Computed values

## I2Br (No. 5), +1% uniaxial strain along [100], other dimensions held
evGW0@r2SCAN results
remark: doubtful: the step to a band edge, which was taken from another method's bands, may not hold here
computed Eg: 2.8 eV

## ZrW3S6Te2 (No. 44)
optB88-vdW results
computed Eg: 0.0 eV

## V2AuCuAg4Te8 (No. 119)
HSE06 hybrid DFT results
computed Eg: 1.2 eV

## SnRb2Po2 (No. 72)
N12 results
computed Eg: 0.9 eV

## ordered In0.5Al0.5P (No. 115), +2% uniaxial strain along [001]
GW (G₀W₀@PBE) results
computed Eg: 2.2 eV
experiment: In0.5Al0.5P (alloy, F-43m): smallest direct gap = 2.69 eV (film, 5 K)

## Zn5CdMgO7 (No. 160), at 10 GPa
BLYP results
computed Eg: 0.7 eV

## BiScNa2Se2S2 (No. 10), +1% biaxial strain in the (001) plane
GGA-PBEsol results
computed Eg: 1.6 eV

## C9H7As3 (P-1), at 2 GPa
r2SCAN+D3(BJ) results
computed Eg: 0.7 eV

## TaSr2NO3 (No. 71), -1.5% biaxial strain in the (001) plane
HSE06 hybrid DFT results
computed Eg: 1.8 eV

## Cu8CoTi7 (No. 25), +3% uniaxial strain along [001]
r2SCAN meta-GGA results
computed Eg: 0.0 eV

## BeZn3Te4 (I-42m)
HSE06 hybrid DFT results
computed Eg: 2.7 eV

## Zn4Cu2La3 (No. 12), +1.2% shear strain between [100] and [010]
SOGGA11 results
computed Eg: 0.0 eV

## rock-salt gallium telluride (No. 225), +0.75% uniaxial strain along [001]
HSE06 hybrid DFT results
computed Eg: 0.0 eV
experiment: unstrained GaTe (C2/m): band gap = 1.67 eV (optical absorption and photoluminescence)

## HNiTe2 (Pmn21)
BEEF-vdW results
computed Eg: 0.0 eV

## Pb4SSeTe2 (No. 5)
HSE06 hybrid DFT results
remark: doubtful: the cells may differ in a second way, such as a distortion that only some of them made, so their differences needn't come from the stated change
computed Eg: 1.0 eV

## MnNa2SiSe4 (No. 81), +1% biaxial strain in the (100) plane
HSE12 results
computed Eg: 3.3 eV